{"compound": "Ge₂SnSiO₈", "space_group": "P1", "method": "r²SCAN", "formation enthalpy [eV per atom]": -1.98}
{"compound": "Ge₉Si₂₅P₂", "space_group": "Cm", "system": "middle one of the dopant pairs", "method": "MACE-MPA-0 (machine-learned potential)", "E_int of the pair (< 0 for attraction) [eV]": -0.073}
{"compound": "InScGa₂O₆", "space_group": "R3", "method": "r²SCAN", "lattice parameter a [angstrom]": 5.183, "lattice constant c [angstrom]": 14.04}
{"compound": "ZrWC2", "space_group": "P-6m2", "system": "(11-20) surface, 9.1 Å film", "method": "PBEsol", "surface formation energy [J m⁻²]": 2.73}
{"compound": "Cd₃HgTe₃S", "space_group": "Cm", "method": "PBEsol", "average nearest-neighbor distance around Te (CN = 4) [angstrom]": 2.799, "average nearest-neighbor distance around S (CN = 4) [angstrom]": 2.598}
{"compound": "(112̄0)-oriented H-phase Ti₂AlN surface", "system": "6.0 Å thick", "method": "PBE", "surface formation energy [J m⁻²]": 2.19}
{"compound": "(112̄0)-oriented Cd₂SSe surface", "space_group": "P3m1", "system": "8.6 Å thick", "method": "PBE", "mean nearest-neighbor separation [angstrom]": 2.548, "film thickness (nucleus to nucleus) [angstrom]": 7.044, "shortest nearest-neighbor distance [angstrom]": 2.483}
{"compound": "(112̄0)-oriented CaCN₂ surface", "space_group": "R3̄m", "system": "9.3 Å thick", "method": "PBE", "ionization energy [eV]": 4.35}
{"compound": "(110)-oriented PbSn₄Te₅ surface", "space_group": "I4/mmm", "system": "12.9 Å thick", "method": "PBE", "mean nearest-neighbor separation [angstrom]": 3.024, "film thickness (nucleus to nucleus) [angstrom]": 9.941, "shortest nearest-neighbor distance [angstrom]": 2.990}
{"compound": "Ga₃Al₂NP₄", "space_group": "R3m", "method": "r2SCAN+D4", "remark": "doubtful: it includes the strain energy of another functional's geometry", "formation enthalpy [eV per atom]": -0.52}
{"compound": "YScTa₂O₈", "space_group": "P1", "method": "PBEsol", "harmonic average of the effective mass of holes over crystal directions [mₑ]": 1.826, "isotropic shear modulus μ (Hill approximation) [GPa]": 69.24, "Young's modulus E in the Hill approximation [GPa]": 176.2, "maximum phonon frequency at Γ (simulation cell) [cm⁻¹]": 802.5, "Poisson's ratio from the Hill-averaged bulk and shear moduli": 0.272, "longitudinal wave velocity of the polycrystalline aggregate [km/s]": 5.441}
{"compound": "HfTi₅N₆", "space_group": "P1̄", "method": "PBEsol", "lattice parameter a [angstrom]": 3.017, "length of lattice vector b [angstrom]": 5.221, "lattice constant c [angstrom]": 7.965}
{"compound": "TiO₂(B)", "space_group": "C2/m", "expt.": "TiO2 (P42/mnm): volume = 10.41 Å³/atom (diffraction)", "method": "Buckingham (force field)", "volume [Å³/atom]": 11.9}
{"compound": "rhombohedral CrCl₃", "space_group": "R3̄", "method": "r²SCAN", "remark": "doubtful", "m_e* [mₑ]": 2.70}
{"compound": "ferroelectric LiNbO₃", "expt.": "C44 = 60 GPa (single crystal), Poisson's ratio = 0.25, longitudinal speed of sound = 6570 m/s, transverse speed of sound = 3.777 km/s (trigonal, single crystal, 293 K, Hill average of single-crystal constants, adiabatic, resonance), Debye temperature = 571 K (single crystal, from elastic constants, niobium-rich crystal, from measured elastic constants)", "method": "PET-OMat-S (machine-learned potential)", "elastic constant C44 [GPa]": 44.91, "Poisson's ratio from the Hill-averaged bulk and shear moduli": 0.281, "longitudinal wave velocity of the polycrystalline aggregate [km/s]": 6.303, "isotropic aggregate V_S [km/s]": 3.478, "Debye temperature derived from elastic moduli [K]": 518.1}
{"compound": "PtPdS₄", "system": "neutral Pd on the S site (next to 1 Pd and 2 Pt) in a sheet, supercell of 36 atoms", "method": "PBEsol", "thickness between the outermost atoms [angstrom]": 2.742, "average outward displacement of the defect's nearest neighbors [angstrom]": 0.016, "largest displacement magnitude among host-lattice atoms [angstrom]": 0.047}